Bi2 Ni1 O6 (No. 136) by DFT-r2SCAN (remark: doubtful) => highest spin moment of any atom 1.615 Bohr magnetons
Al1 Ca2 Cr1 F10 (No. 2) by DFT-HSE06 => highest spin moment of any atom 2.853 Bohr magnetons, CaCrF₅–CaAlF₅ mixing energy (C2/c endmembers as reference) 0.747 meV atom⁻¹
Mg1 O6 V2 (No. 12), neutral magnesium self-interstitial, 27-atom cell by DD-r²SCANH (remark: doubtful: the result may have an error that comes from the set-up or the analysis) => highest spin moment of any atom 0.795 Bohr magnetons
C16 Ge1 Mg16 N31 (No. 160) by DFT-PBEsol => highest spin moment of any atom 0.086 Bohr magnetons
CrSeBr (P3m1), sheet, 2 layers by DFT (LDA) => highest spin moment of any atom 2.856 Bohr magnetons, magnetocrystalline anisotropy energy E_MCA (positive favors an easy axis) -0.002 meV atom⁻¹, E_MCA/A of the film (> 0 for easy axis) -0.019 mJ/m², local orbital moment on the most magnetic species 0.009 Bohr magnetons
H6 Mn1 Na1 Rb2 (No. 164), neutral rubidium vacancy, 60-atom cell by r²SCAN+rVV10 (remark: doubtful: differences from other cells or methods may come from unequal k-meshes, smearings or other settings) => highest spin moment of any atom 1.954 Bohr magnetons
Cs4 O4 Rh1 (No. 87), (100) surface plane, 8.6 Å film by DFT-HSE06 (remark: not the ground state) => highest spin moment of any atom 1.503 Bohr magnetons
RbMgMnCl6 (C2), (100) surface, 6.5 Å film by HSEsol => highest spin moment of any atom 3.768 Bohr magnetons
Mn1 Pd1 Te4 (No. 12), (010) surface plane, 4.0 Å film by DFT-HSE06 => highest spin moment of any atom 4.230 Bohr magnetons
La2 Mg1 O6 Rh1 (No. 14), (010) surface plane, 11.2 Å film by DFT-HSE06 => highest spin moment of any atom 0.626 Bohr magnetons
Cu1 Mo1 O4 (No. 63), (110) surface plane, 4.8 Å film by DFT-PBEsol => highest spin moment of any atom 0.597 Bohr magnetons
Al1 Nb1 O4 (No. 216), oxygen-site phosphorus, 1 in 16 by MS-PBEl (remark: doubtful: differences from other cells or methods may come from unequal k-meshes, smearings or other settings) => highest spin moment of any atom 0.348 Bohr magnetons
Cs1 F4 Mn1 (No. 85) by r²SCAN+rVV10 => highest spin moment of any atom 3.429 Bohr magnetons [experiment: ordered moment = 4 μB (for Mn, 2.2 K, neutron powder diffraction)]
Np4 O3 S1 (No. 221) by DFT-PBEsol => highest spin moment of any atom 3.157 Bohr magnetons
CuSiO3 (Pmma) by optB86b-vdW+U (remark: not the ground state) => highest spin moment of any atom 0.765 Bohr magnetons
Bi2 Ni1 Rb2 (No. 63) by DFT-HSE06 => highest spin moment of any atom 0.047 Bohr magnetons
NiZrF6 (R-3) by optB88-vdW => highest spin moment of any atom 1.710 Bohr magnetons
In2 O7 Si2 (No. 12), silicon-site niobium, 25% Nb by HISS (remark: doubtful: differences from other cells or methods may come from unequal k-meshes, smearings or other settings) => highest spin moment of any atom 0.506 Bohr magnetons
Cr1 Ga1 Se3 (No. 36) by DFT-PBEsol => highest spin moment of any atom 2.791 Bohr magnetons
V2Sn2S3Se5 (Cm), sheet, 2 layers by HSE06+D3(BJ) => highest spin moment of any atom 1.385 Bohr magnetons
Ag1 Cr1 S4 Ti1 (No. 10) by mBEEF => highest spin moment of any atom 2.910 Bohr magnetons
Mn3IrRhSe8 (Cm) by DFT-HSE06 (remark: not the ground state) => highest spin moment of any atom 4.625 Bohr magnetons, Mn₃Rh₂Se₈–Mn₃Ir₂Se₈ mixing energy (C2/m endmembers as reference) 0.212 meV atom⁻¹
Cr1 La1 O8 P2 (No. 147) by r²SCAN+rVV10 => highest spin moment of any atom 2.546 Bohr magnetons
Li5 O4 Ru1 (No. 12) by DFT-HSE06 => highest spin moment of any atom 2.353 Bohr magnetons
Rb2MoOBr5 (I4mm) by DFT-PBEsol => highest spin moment of any atom 0.438 Bohr magnetons
Co1 I4 Rb2 (No. 11) by PBEsol+SOC => highest spin moment of any atom 2.260 Bohr magnetons, maximum absolute m_orb over all atomic sites 0.205 Bohr magnetons
Cl6 Li1 Na2 Tl1 (No. 146), neutral sodium vacancy (site 1 of 2), 40-atom cell by DFT-r2SCAN (remark: doubtful: the cell's symmetry or starting geometry may have kept it from a lower structure) => highest spin moment of any atom 0.149 Bohr magnetons
Ba3Ni2O6 (I4/mmm), (101) surface, 7.6 Å film by DFT-r2SCAN => highest spin moment of any atom 1.751 Bohr magnetons
F4 Li1 Mn1 (No. 14), (010) surface plane, 4.6 Å film by DFT-HSE06 => highest spin moment of any atom 3.407 Bohr magnetons
CrOCl (Pmmn), sheet, 1 layer by r²SCAN+rVV10 => highest spin moment of any atom 2.910 Bohr magnetons
Mn1 Pt2 Se6 (No. 12) by HLE16 => highest spin moment of any atom 4.050 Bohr magnetons
Al6 In1 N8 Sc1 (No. 156), neutral nitrogen vacancy (site 1 of 8), 64-atom cell by HLE16 => highest spin moment of any atom 0.106 Bohr magnetons